| crystal | symmetry | functional | cell volume per atom [Å³ per atom] | experimental value |
|---|---|---|---|---|
| Zr₆FeCo | Amm2, #38 | r2SCAN meta-GGA | 20.0 | - |
| YNi₂Sn₂ | P4/nmm, #129 | r2SCAN meta-GGA | 19.1 | - |
| BaCdS₂ | Pnma, #62 | r2SCAN+rVV10 | 26.3 | volume = 26.38 Å³/atom (diffraction) |
| Ti₈Co₃Ag | P4/mmm, #123 | r2SCAN meta-GGA | 15.1 | - |
| KCa₂TcN₄ | Pmn2₁, #31 | r2SCAN meta-GGA | 17.3 | - |
| Ca₅Ni₂As | I4/mcm, #140 | r2SCAN meta-GGA | 25.2 | - |
| BiCrO3 | R-3c | r2SCAN+U | 11.6 | BiCrO3 (C2/c): volume = 11.78 Å³/atom (7 K, diffraction) |
| Ag₂BiInS₄ | Pmn2₁, #31 | r2SCAN+rVV10 | 24.9 | - |
| SrPdSn | Pnma | r2SCAN meta-GGA | 24.8 | - |
| AuSbSe | Pmn2₁, #31 | r2SCAN+rVV10 | 25.6 | - |
| FrPaBr6 | R-3m | r2SCAN+rVV10 | 41.1 | - |
| Hf₂Ir₅GaB₂ | P4/mbm, #127 | r2SCAN meta-GGA | 13.6 | - |
| C₁₈H₁₆Ge | C2/c, #15 | r2SCAN+rVV10 | 10.3 | - |
| FrHg₃F₇ | C2/m, #12 | r2SCAN meta-GGA | 17.0 | - |
| La₂Mg₃Ag₉ | C222, #21 | r2SCAN meta-GGA | 20.6 | - |
| LaMg2Au2Ge2 | R-3m | r2SCAN meta-GGA | 20.3 | - |